compound & symmetry & functional & remark & result & observed \\
\hline
1T-platinum disulfide & - & hybrid DFT (HSE06) & - & theoretical smallest direct gap 1.61 eV; theoretical fundamental gap including spin–orbit effects 1.30 eV & band gap = 0.7 eV (powder, quoted from Hulliger) \\
BeAl2SiO6 & P-1 & hybrid DFT (HSE06) & - & theoretical smallest direct gap 5.44 eV & - \\
ScO(IO3) & Pnma & hybrid DFT (HSE06) & - & theoretical smallest direct gap 3.33 eV & - \\
rhombohedral InTl$_3$O$_6$ & R3 & hybrid DFT (HSE06) & - & theoretical smallest direct gap 0.65 eV; theoretical fundamental gap including spin–orbit effects 0.61 eV; ρ 9.94 g cm⁻³; energy above the convex hull of competing phases 31 meV per atom & - \\
rhombohedral Ca$_3$Rb$_2$Si$_4$Te$_4$O$_{24}$ & R$\bar{3}$ & hybrid DFT (HSE06) & - & theoretical smallest direct gap 5.51 eV & - \\
Sr2Ga2O5 & Ima2 & hybrid DFT (HSE06) & - & theoretical smallest direct gap 3.43 eV & - \\
monoclinic Fe$_2$Mg$_7$O$_9$ & C2/m & r²SCAN+U & - & theoretical smallest direct gap 3.20 eV & - \\
tetragonal lutetium pyrosilicate & P4$_1$2$_1$2 & hybrid DFT (HSE06) & - & theoretical smallest direct gap 7.12 eV; theoretical fundamental gap including spin–orbit effects 6.99 eV; ρ 6.65 g cm⁻³; energy above the convex hull of competing phases 21 meV per atom & Lu2Si2O7 (C2/m): optical gap = 7.15 eV (10 K, exciton peak in synchrotron VUV luminescence excitation); Lu2Si2O7 (type C (monoclinic), C2/m): density = 6.1 g/cm³ (powder, X-ray density) \\
Na3NbO4 & C2/m & hybrid DFT (HSE06) & - & theoretical smallest direct gap 5.65 eV & - \\
orthorhombic MoBa$_3$N$_4$ & Pbca & hybrid DFT (HSE06) & - & theoretical smallest direct gap 2.80 eV & - \\
tetragonal PaNdO$_4$ & I4$_1$/amd & DFT (r2SCAN) & 4f levels left out & theoretical smallest direct gap 3.30 eV & - \\
Ca2TiO4 & Pbam & hybrid DFT (HSE06) & - & theoretical smallest direct gap 4.33 eV & - \\
tetragonal AlBeHgCuTe$_4$ & I$\bar{4}$ & hybrid DFT (HSE06) & - & theoretical smallest direct gap 1.78 eV; theoretical fundamental gap including spin–orbit effects 1.48 eV & - \\
orthorhombic gallium molybdate & Pbcn & hybrid DFT (HSE06) & - & theoretical smallest direct gap 5.51 eV; theoretical fundamental gap including spin–orbit effects 5.42 eV; ρ 3.73 g cm⁻³; energy above the convex hull of competing phases -37 meV per atom & - \\
orthorhombic Sn$_2$Sr$_5$P$_6$ & Pbam & hybrid DFT (HSE06) & - & theoretical smallest direct gap 0.82 eV; theoretical fundamental gap including spin–orbit effects 0.74 eV & - \\
CdCN2 & R-3m & DFT (r2SCAN) & - & theoretical smallest direct gap 2.79 eV & - \\